terbium iron rhodium germanide (TbFe₂RhGe₂) (No. 65)
functional: DFT-PBE
V/N: 16 Å^3/atom

A15 V₃Co
functional: DFT-PBE
V/N: 13 Å^3/atom

10H-ZnS, +2.4% uniaxial deformation along [0001]
functional: DFT-PBE
V/N: 20 Å^3/atom
expt.: unstrained ZnS (10-layer polytype, P63mc): volume 19.76 Å³/atom (diffraction)

bismuth niobium carbide (BiNbC₂) (No. 186), at 0.5 GPa
functional: r2SCAN+D3(BJ)-ATM
V/N: 19 Å^3/atom